Computed values

LDA gives VTi2NbSi8 (Amm2) (on the lattice of HfTi2NbSi8) a density of states within about 0.4 eV of the Fermi energy of 0.480 states/eV per atom.

LDA gives RuNi3Si4 (Pm) (+1% biaxial strain in the (001) plane) a density of states within about 0.2 eV of the Fermi energy of 0.240 states/eV per atom.

TPSS predicts that MgZn2In2O6 (R3m) has a computed bandgap of 1.04 eV.

PBE predicts that Mg3BIn (Pm-3m) has a mass per unit volume of 3.285 g/cc, a mean nearest-neighbour distance of 2.516 Å, a unit-cell parameter a of 4.647 Å and a Mg-site bond length averaged over the 2 nearest neighbours of 2.324 Å.

SevenNet-l3i5 (machine-learned potential) gives InAlO3 (R-3c) a volume per atom of 10.3 Å^3/atom.

When InSb (F-43m) is measured, the band gap is 0.16 eV. HSE06 predicts that wurtzite indium antimonide (remark: doubtful: the result may have an error that comes from the set-up or the analysis) has a computed bandgap of 0.48 eV.

r2SCAN gives ordered ZnSe0.2Te0.8 (Imm2) a longest Zn bond length in the first coordination shell of 2.653 Å.

MACE-MPA-0 (machine-learned potential) predicts that FeSi (iron monosilicide) (Fm-3m) (remark: not the ground state) has a structural energy difference relative to the P213 form of 723.5 meV atom⁻¹.

PBEsol predicts that SbFeO3 (R3c) (+0.5% biaxial strain in the (0001) plane) has a magnetic moment per atom of 0.00 μB per atom.

PBEsol gives Ba2Zr2Ti3O12 (R-3) (+4.5% uniaxial strain along [11-20], other dimensions held) a CBM effective mass of 2.15 mₑ.

HSE06 predicts that Se5Te (C2) has a computed bandgap of 0.85 eV.

PBE+D3(BJ) gives VSn3S7Se (P3m1) a formation energy per atom of -0.56 eV/atom.